DFT results

Crystal	Symmetry	Case	experiment	Theory	Remark	Volume per atom [Å³ per atom]
Cu$_3$Se$_2$	R32, No. 155	-	Cu3Se2 (P-421m): volume 17.54 Å³/atom (diffraction)	HSE06	-	17.1
Sr2CrO3H	Immm	-	-	HSE12s	not the ground state	12.6
K8NaLi3P4	Imm2	-	-	PBEsol	-	27.7
SnTe	Pnma, No. 62	-	SnTe (Fm-3m): volume 31.11 Å³/atom (diffraction)	rev-vdW-DF2	-	32.1
La$_3$Se$_4$	R-3m, No. 166	-	La3Se4 (I-43d): volume 26.45 Å³/atom (diffraction)	optB88-vdW	-	31.7
NaCl$_3$	R-3m, No. 166	-	-	PBEsol	-	29.2
VTe3	Cmcm	-	-	r2SCAN+D3(BJ)	-	24.6
Ga$_2$TeSe	P3m1, No. 156	-	-	HSE06+D3	-	27.8
Nb$_3$CrN$_4$	R-3m, No. 166	-	-	PBEsol	-	10.0
YWN$_3$	Pmc2$_1$, No. 26	-	-	PBEsol	-	12.7
KScNb2O6	I-42m	-	-	PBEsol	-	12.0
TaNi$_2$Al$_5$	I4/mmm, No. 139	under an applied pressure of 6 GPa	-	PET-OMAD-S (machine-learned potential)	-	13.1